Computed values

* Lu2SbBi [R-3m]: optB88-vdW density of states within about 0.2 eV of the Fermi level 0.146 states/eV per atom
* C₄H₅N₃O₂ [P1, No. 1], P = 4 GPa: vdW-DF-cx theoretical smallest direct gap 2.044 eV
* Ti₂Se₃ [P2₁/m, No. 11]: r²SCAN lattice constant a 6.497 Å, lattice constant b 3.610 Å, lattice constant c 9.087 Å, density 5.352 g/cm³, mean distance to the nearest neighbour 2.538 Å, β of the conventional cell 104.4 °
* KIn₃I₄ [Cmmm, No. 65]: r²SCAN formation energy -0.9 eV per atom
* La₃In₄Ge₂ [C2/m, No. 12], biaxially strained by +3% in the (001) plane: r²SCAN longest distance from In to its first shell of neighbours 2.865 Å, strain normal to the (001) plane -0.729 %
* Cd₆TiO₈ [Fm3̄m, No. 225]: HSE formation energy -1.5 eV per atom
* Cu₂HgSiSeS₂Te [Cm, No. 8], +3% [001] uniaxial strain, lateral dimensions fixed: SevenNet-l3i5 (machine-learned potential) energy relative to the unstrained cell 5.366 meV/atom, uniaxial stress, positive in tension 2.503 GPa
* CdTe [R-3m]: PET-OMat-S+D3(BJ) (machine-learned potential) bulk modulus 17 GPa [expt.: CdTe (zincblende, F-43m): bulk modulus 42 GPa (powder, high-pressure XRD)]
* Nb₄Co₃Ni₃Cu₂ [Pm, No. 6], biaxially strained by +0.8% in the (001) plane: HSE energy relative to the unstrained cell 1.680 meV/atom, mean in-plane stress, positive in tension 2.707 GPa
* YbNi2As2 [I4/mmm], +2% biaxial strain in the (100) plane, other dimensions held: HSE density of states within about 0.2 eV of the Fermi level 0.361 states/eV per atom, energy relative to the unstrained cell 10.05 meV/atom, mean in-plane stress, positive in tension 4.519 GPa
* CuAgTlAlS₄ [I4̄, No. 82]: mBJ hole mass (harmonic mean over directions) 0.977 m_e
* Mg₃RuPd₂InGe₂ [Amm2, No. 38]: GGA-PBEsol elastic Debye temperature 310.7 K
* Ti7Nb6 [R-3m]: GGA-PBEsol density of states within about 0.4 eV of the Fermi level 1.565 states/eV per atom
* Nb₂Ni [P4/nmm, No. 129], same cell size and shape as Nb₂Pd: GGA-PBEsol theoretical band gap 0.0 eV
* manganese tetraboride [Immm, No. 71]: GGA-PBEsol density of states within about 0.2 eV of the Fermi level 0.157 states/eV per atom, spin polarisation near the Fermi level -11.81 %, largest spin moment on one atom 0.552 μB
* CuCNSe [P63mc], on the lattice of CuCNS: HSE06+BSE median energy of the optical transitions 5.147 eV